ScInCS in P3m1 was studied in vdW-DF-cx, where its cell volume per atom equals 21 A^3/atom.

Within r²SCAN+D3(BJ), zinc-blende boron antimonide is found to have a cell volume per atom of 18 A^3/atom.

chalcopyrite magnesium silicon arsenide was studied in PET-OMAD-S (machine-learned potential), where its cell volume per atom equals 23 A^3/atom.

MnNi2Cu2 in I4/mmm was studied in PBEsol, where its cell volume per atom equals 11 A^3/atom.

MgCdW2O6 in Pmn21 was studied in PET-OMAD-S (machine-learned potential), where its cell volume per atom equals 11 A^3/atom.

β-PtAl (+0.75% (001) biaxial strain) was studied in LDA, where its cell volume per atom equals 14 A^3/atom.

Within LDA, BaCaW2O8 in I-4 is found to have a cell volume per atom of 14 A^3/atom.

Within SevenNet-l3i5 (machine-learned potential), Mn3Co3GaPb in P4mm is found to have a cell volume per atom of 13 A^3/atom.

YSc2In2N5 in R-3m (+1% uniaxial strain along [1-100]) was studied in MACE-MPA-0+D3(BJ) (machine-learned potential), where its cell volume per atom equals 12 A^3/atom.

Within PBE+U+D3(BJ)-ATM, ZnSn3O4 in I4mm is found to have a cell volume per atom of 17 A^3/atom.

Ru3Ni in Pmmm (+2% (001) biaxial strain) was studied in MACE-MPA-0 (machine-learned potential), where its cell volume per atom equals 14 A^3/atom.

Within PBEsol, GeSiCSn in P3m1 is found to have a cell volume per atom of 18 A^3/atom.

Li2AgIn in F-43m was studied in vdW-DF-cx, where its cell volume per atom equals 17 A^3/atom. In experiments on Li2AgIn (F-43m), the volume is 17.74 Å³/atom (diffraction).

vacancy-ordered double perovskite Rb2ZrCl6 in Fm-3m was studied in MACE-MPA-0 (machine-learned potential), where its cell volume per atom equals 32 A^3/atom. When it is measured, the volume is 29.29 Å³/atom (diffraction).

CoNi4Si10 in I4/m (-2% (001) biaxial strain) was studied in GFN1-xTB (tight binding), where its cell volume per atom equals 15 A^3/atom.

Within r2SCAN, Sn7Si in Cm is found to have a cell volume per atom of 33 A^3/atom.